First-principles data

Crystal & Space group & System & measured & Functional & Remark & Result \\
\hline
PdPt$_3$Fe$_{12}$ & I4/mmm & neutral Fe vacancy (next to 8 Fe and 4 Pt), vs. pure elements, 32 atoms/cell & - & PET-OMat-S (machine-learned potential) & - & formation enthalpy 1.38 eV \\
InCs$_6$As$_3$ & P2$_1$/m & - & a = 10.469, b = 6.356, c = 12.208 Å (diffraction structure determination, on the paper's own axes) & GGA-PBE & - & lattice constant a 10.83 Å; lattice constant b 6.462 Å; length of lattice vector c 12.47 Å; ρ$_{calc}$ 4.416 g/cm^3; average nearest-neighbor distance 3.284 Å; conventional-cell β 101.6 ° \\
Zn$_2$Cd$_3$MgS$_6$ & P3m1 & neutral Zn vacancy (site 2 of 2), vs. pure elements, 36 atoms/cell & - & LDA & doubtful: it includes the strain energy of another functional's geometry & formation enthalpy 4.15 eV \\
HfTi2Nb3C3N3 & Cm & - & - & LAK & - & average DOS within approximately ±0.4 eV of the Fermi level 0.297 states/eV per atom \\